First-principles data

Ge1 Pd6 Si2 [#174] by rev-vdW-DF2 → density of states within about 0.2 eV of the Fermi level 0.221 states/eV per atom
Al1 Co6 Mo1 [#187], (11-20) biaxial strain, ε = -1.6% by PBE → density of states within about 0.2 eV of the Fermi level 1.178 states/eV per atom, spin polarisation near the Fermi level -53.57 %, largest spin moment on one atom 1.076 μB, mean in-plane stress, positive in tension -5.490 GPa
bcc iron, under biaxial strain of +3% in the (001) plane, other dimensions fixed by PBEsol → density of states within about 0.2 eV of the Fermi level 1.033 states/eV per atom, mean Fermi velocity 3.651 10⁵ m/s, spin polarisation near the Fermi level 37.12 %, largest spin moment on one atom 2.306 μB [experimental value: unstrained Fe (Im-3m): ordered moment 2.2 μB (for Fe, neutron scattering)]
ordered Li2Sn0.5Si0.5P2 [#38] by LDA → density of states within about 0.2 eV of the Fermi level 0.224 states/eV per atom